First-principles data

ScSbS3, sheet by rSCAN (remark: doubtful) → IP 6.90 eV
ordered PbS₀.₈Se₀.₂ (I-4m2) by PBEsol → formation energy from the elements -0.29 eV per atom
Ba₂YCu₃O₈ (P4/mmm), +2% (001) biaxial strain by r2SCAN → mean atomic volume 12.7 Å³ per atom
Ca₂AuAlO₄ (P4/mmm) by PBE → DOS within ~0.2 eV of E_F 0.197 states/eV per atom
TiNb₂CN₂ (P-3m1) by r2SCAN+rVV10 (remark: doubtful: it includes the strain energy of another functional's geometry) → formation energy from the elements -1.34 eV per atom
PbSrZr₂O₆ (P4/mmm) by r2SCAN → relative energy E_rel (reference: Cmmm structure) 30.66 meV/atom
Na₂CoSiO₄ (C2/m) by PET-OMat-S (machine-learned potential) → mean atomic volume 9.9 Å³ per atom
FeCoSi₄ (R-3m), +1.2% (0001) biaxial strain by MACE-MPA-0 (machine-learned potential) → energy relative to the unstrained structure 3.315 meV/atom, mean in-plane stress σ_∥ (positive = tensile) 3.380 GPa
ZrGe2SiO8 (Cmmm), +1.6% biaxial strain in the (001) plane by PBEsol → a-axis length 6.317 angstrom, b lattice parameter 6.525 angstrom, unit cell dimension c 5.859 angstrom, crystal density 5.399 g cm⁻³, nearest-neighbor distance averaged over all atoms 1.869 angstrom, d_min(Ge–first shell) 1.914 angstrom
GeBiSbTe₄ (C2/m), +1% (001) biaxial strain by PBE → mean atomic volume 31.7 Å³ per atom
HgZnTe2 (P-4m2), on the lattice of CdZnTe2 by revPBE+D3(BJ) → lowest Γ-point phonon frequency excluding acoustic modes (imaginary reported as negative) 16.21 cm-1
Bi2O2Se (I4/mmm), -1.6% uniaxial strain along [001] by PBEsol → energy relative to the unstrained structure 1.753 meV/atom, tension-positive uniaxial stress -1.768 GPa
Ba₂ZrPbO₆ (P4/mmm), +3% strain applied along the [001] axis by PBEsol (remark: doubtful: the gap is so narrow that the bands may be inverted) → m_h* (harmonic average over directions) 1.543 m₀
simple cubic Ge (Pm-3m) by LDA → mean atomic volume 18.5 Å³ per atom; vs measured: Ge (Fd-3m): volume = 22.64 Å³/atom (298 K, diffraction)
BaSnS₂ (R-3m), lattice fixed to that of PbSnS₂ by PBEsol (remark: without LO-TO splitting) → highest phonon wavenumber at q = 0 (without LO–TO splitting) 265 cm-1
PbAlGeH (P3m1) by RPBE → mean atomic volume 20.1 Å³ per atom
HfTa2Nb3C6 (Cm), +1.5% biaxial strain in the (100) plane by PBEsol → mean atomic volume 11.4 Å³ per atom
LiGeSi (R3m) by PBE → mean atomic volume 19.2 Å³ per atom
Sb₂OTe₂, two-dimensional (2D) nanosheet, under an in-plane biaxial strain of -0.75% by PET-MAD-S 1.6+D3(BJ) (machine-learned potential) → energy relative to the unstrained structure 0.766 meV/atom, avg. in-plane σ_2D (tension > 0) -0.354 N/m
Ni7Pd (Fm-3m) by PBEsol → DOS within ~0.2 eV of E_F 1.602 states/eV per atom, spin polarisation near the Fermi level -79.49 %, Hill shear modulus 100.5 GPa, Hill-averaged Young's modulus 261.9 GPa, C11 305.0 GPa, C12 179.9 GPa
CsCl-type VFe, lattice fixed to that of VRu by LDA → DOS within ~0.2 eV of E_F 1.348 states/eV per atom, mean Fermi speed 2.745 10⁵ m/s, spin polarisation near the Fermi level 58.50 %, Hill shear modulus 45.67 GPa, Hill-averaged Young's modulus 120.8 GPa, C11 172.4 GPa; vs measured: unstrained VFe (Pm-3m): shear modulus = 65.6 GPa (ultrasonic pulse-echo)
ordered In₀.₄Ga₀.₆P (C2) by SevenNet-l3i5 (machine-learned potential) → Hill shear modulus 37.60 GPa, Hill-averaged Young's modulus 94.08 GPa, isotropic Poisson ratio (VRH) 0.251, Vickers hardness (empirical model) 5.677 GPa, polycrystalline longitudinal sound velocity 5.132 km/s, aggregate shear-wave velocity V_S 2.958 km/s
Ni₆In₂BiSb (Pmm2), -0.5% (100) biaxial strain by PBEsol → DOS within ~0.2 eV of E_F 0.574 states/eV per atom, energy relative to the unstrained structure 0.461 meV/atom, mean in-plane stress σ_∥ (positive = tensile) -1.013 GPa
Co₃PtSi₄ (R3), +1% strain applied along the [0001] axis by PET-OMat-S (machine-learned potential) → mean atomic volume 11.8 Å³ per atom
GdScO₃ (P3m1) by PBEsol → m_h* (harmonic average over directions) 0.969 m₀, largest local spin magnetic moment μ_spin 6.766 Bohr magnetons
alpha-quartz SiO₂ by HSE06@PBE → calculated band gap E_g 7.67 eV; vs measured: band gap = 9.0 eV (quartz, approximate)
CoPt₂NiSi₄ (Pm) by SevenNet-l3i5 (machine-learned potential) → Hill shear modulus 48.99 GPa, Hill-averaged Young's modulus 134.3 GPa, isotropic Poisson ratio (VRH) 0.370, polycrystalline longitudinal sound velocity 5.014 km/s, aggregate shear-wave velocity V_S 2.275 km/s, elastic Debye temperature θ_D 319.9 K
Cd₂SnGeO₆ (R3), +2.4% (0001) biaxial strain by LDA (remark: doubtful) → m_h* (harmonic average over directions) 2.733 m₀
Sn₂CGe (P3m1) by r2SCAN (remark: without LO-TO splitting) → highest phonon wavenumber at q = 0 (without LO–TO splitting) 532 cm-1
NaTlCl₃ (Fm-3m) by PBE (remark: doubtful: it includes the strain energy of another functional's geometry) → formation energy from the elements -1.06 eV per atom
Pb₂TeSeO₆ (Pm) by r2SCAN (remark: doubtful: it includes the strain energy of another functional's geometry) → formation energy from the elements -1.21 eV per atom
SnGaSbTe₄, two-dimensional (2D) nanosheet by HSE03 (remark: doubtful: the step to a band edge, which was taken from another method's bands, may not hold here) → calculated band gap E_g 0.00 eV